DFT results

r2SCAN+D4 gives Lu$_2$SiBr$_2$ (space group P-3m1) a V/N of 27.3 A^3/atom. r²SCAN gives Ba2MgMn2Zn5Ge2As2 (space group I4/mmm) a ΔH$_f$ of -0.51 eV atom⁻¹. PBEsol+DMFT at 600 K with a fixed double counting, paramagnetic predicts that ErCrCoSi$_2$ (space group Cmme) (remark: 4f levels left out; 4f moments left out) has a DMFT spectral gap in the paramagnetic state of 0.0 eV, an instantaneous local moment (DFT+DMFT) of 3.03 Bohr magnetons and a long-lived local magnetic moment (DMFT) of 2.49 Bohr magnetons. r2SCAN+rVV10 gives a (103)-oriented surface of lanthanum oxyselenide (La$_2$O$_2$Se) (space group I4/mmm) an ionization potential of 4.08 eV. r²SCAN predicts that the orthorhombic beryllium silicon nitride(210) surface (remark: may be polar) has a specific surface energy of 2.79 J/m². r²SCAN gives a (103)-oriented surface of copper aluminate (CuAl$_2$O$_4$) (space group I4$_1$/amd) (remark: may be polar) a specific surface energy of 1.58 J/m². r²SCAN gives Ca2TiVN4 (space group P4mm) a mass density of 3.70 g/cm³ and an energy above the lowest-energy combination of other phases of 81 meV atom⁻¹. HSE06 predicts that vanadium phosphorus trisulfide (VPS$_3$) (space group C2/m) has a calculated minimum vertical gap between the valence and conduction bands of 3.17 eV. r²SCAN predicts that GaAl$_3$O$_6$ (space group R3) has a calculated VBM–CBM gap of 5.77 eV. As measured, GaAl3O6 (alloy, R-3c) has a band gap of 7.88 eV (film, XPS energy-loss onset). r²SCAN predicts that LaTi$_4$Pd$_2$ (space group P4/nmm) has a V/N of 19.4 A^3/atom. r2SCAN+U gives Fe$_7$O$_8$ (space group P-1) (remark: not an altermagnet) a transport spin polarization for the optimal current direction of 0.00 %, a maximum altermagnetic splitting ΔE$_{max}$ of 0.00 eV and an average altermagnetic (AM) splitting of opposite-spin bands of 0.000 eV. r²SCAN predicts that the Nb$_2$VMn$_6$(112) surface (space group P1) has a specific surface energy of 2.16 J/m². r2SCAN+rVV10 gives ZnRh$_2$SiS$_6$ (space group P2$_1$/c) a net magnetization of 0.00 μ_B/atom. r²SCAN predicts that the Lu$_2$Fe$_3$Co$_4$B$_3$(0001) surface (space group P6/mmm) has a specific surface energy of 2.29 J/m². r2SCAN+rVV10 predicts that Ga$_3$Br$_5$ (space group R3) has a calculated minimum vertical gap between the valence and conduction bands of 2.94 eV. r2SCAN+rVV10 predicts that BeNiHfS$_4$ (space group Pnma) has a ΔH$_f$ of -1.18 eV atom⁻¹. r²SCAN gives Co$_3$Cu$_5$ (space group R-3m) a shear modulus G of 71 GPa and a Young's modulus of 188 GPa. r²SCAN predicts that Zn2N (space group R-3m) has a V/N of 14.3 A^3/atom. r2SCANh gives Cs6MgTl6Sn6 (space group R-3) a V/N of 41.6 A^3/atom. r2SCAN+rVV10 predicts that ZrSeF$_2$ (space group P2/m) has a V/N of 17.2 A^3/atom. r²SCAN predicts that Sc$_2$MoN (space group P-1) has a ΔH$_f$ of -1.06 eV atom⁻¹. r2SCAN+U gives calcium selenite (CaSeO$_3$) (space group R3c) a mass density of 3.79 g/cm³. r²SCAN predicts that SrIn$_2$ZrN$_4$ (space group I-42m) has a V/N of 16.8 A^3/atom. r²SCAN gives Sc$_2$ZrTaN$_5$ (space group Cm) a calculated VBM–CBM gap of 1.05 eV. r2SCAN+U gives MnIrO3 (space group R-3) a net magnetization of 0.80 μ_B/atom. r2SCANh gives 2H-LiNbS$_2$ a calculated VBM–CBM gap of 1.23 eV. HSE06+D3 gives MgCrC2O6 (space group C2/m) a calculated VBM–CBM gap of 3.36 eV. r2SCAN+U predicts that Ga$_2$GeO$_5$ (space group Pnnm) has a net magnetization of 0.00 μ_B/atom. r2SCAN+rVV10 predicts that YBiCoS$_5$ (space group P-1) has a calculated minimum vertical gap between the valence and conduction bands of 0.54 eV. r2SCAN+rVV10 predicts that the LiMo$_4$Co$_5$Ge$_5$(130) surface (space group I-4) (spin polarisation off) has a specific surface energy of 2.71 J/m². r²SCAN gives LaGaWO$_6$ (space group P6$_3$/m) a V/N of 13.1 A^3/atom. r²SCAN gives Mo$_3$N$_4$ (space group Pnnm) a V/N of 10.8 A^3/atom.